First-principles data

Cd3Zn4SSe6 (space group Cm), +0.75% uniaxial strain along [010]
functional: PET-OMat-S (machine-learned potential)
cell volume per atom: 25.7 A^3/atom

Mg₃RuPd₂InGa₂ (space group Amm2, orthorhombic)
functional: PBEsol
bulk modulus: 101 GPa

Pb₃O₄ (red lead) (space group Pbam, orthorhombic)
functional: B3PW91
E_onset (α = 10 μm⁻¹): 3.496 eV
R at 589 nm: 17.40 %
RI at 589 nm: 2.431
extinction coefficient at 589 nm: 0.000
RI at 193 nm: 2.636
extinction coefficient at 193 nm: 1.331
measured: Pb3O4 (phase not stated): refractive index = 2.42 (powder, at 589 nm, pigment)

La-Pt-In compound LaPt₄In (space group Cmmm, orthorhombic)
functional: LDA
remark: doubtful: it includes the strain energy of another functional's geometry
ΔE_f: -0.76 eV atom⁻¹

Fe4Sn5Si3 (space group C2), on the lattice of Fe4Si3Ge5
functional: PBEsol
computed band-gap energy: 0.00 eV

C₅H₅BrClN (space group Pca2₁, orthorhombic), at 1 GPa
functional: HISS
remark: doubtful
hole effective mass m_h* harmonically averaged over directions: 3.558 m_e

D03 trimanganese silicide, +1% biaxial strain in the (001) plane
functional: PBEsol
remark: doubtful
N(E) within ~0.2 eV of E_F: 0.971 states/eV per atom
average band velocity magnitude at E_F: 1.766 10⁵ m/s
spin polarization ratio near the Fermi energy: 75.65 %
highest spin magnetic moment among all atomic sites: 2.289 Bohr magnetons
magnetocrystalline anisotropy K per atom (K > 0 for an easy axis): -0.005 meV atom⁻¹
MCA energy density (+ easy axis, − easy plane): -0.078 MJ/m³
measured: Mn3Si (Fm-3m): ordered moment = 1.72 μB (for Mn, the larger of two Mn sites' moments, at a low temperature, by neutron diffraction, on a single crystal)

In6N3PAs2 (space group P3m1), P3m1 order with 17% unlike pairs
functional: r2SCAN-L
N(E) within ~0.4 eV of E_F: 0.111 states/eV per atom

As2Sb2Se3Te3 (space group Pm)
functional: HSE06
remark: doubtful: it includes the strain energy of another functional's geometry
ΔE_f: 0.08 eV atom⁻¹

C₄Cl₃CoO₄Si (space group R3, rhombohedral)
functional: PET-OMAD-S+D3(BJ) (machine-learned potential)
c11: 9.63 GPa
c12: 9.40 GPa
c13: 1.21 GPa
c33: 20.33 GPa
c44: 3.07 GPa

Ti-Pd-Au compound TiPdAu₆ (space group C2/m, monoclinic)
functional: EAM (force field)
cell volume per atom: 16.9 A^3/atom

Cr-Fe-Rh compound CrFe₄Rh (space group F4̄3m, cubic), +2.25% biaxial strain in the (001) plane, other dimensions held
functional: PBEsol
remark: doubtful
net spin moment: 0.96 μB/atom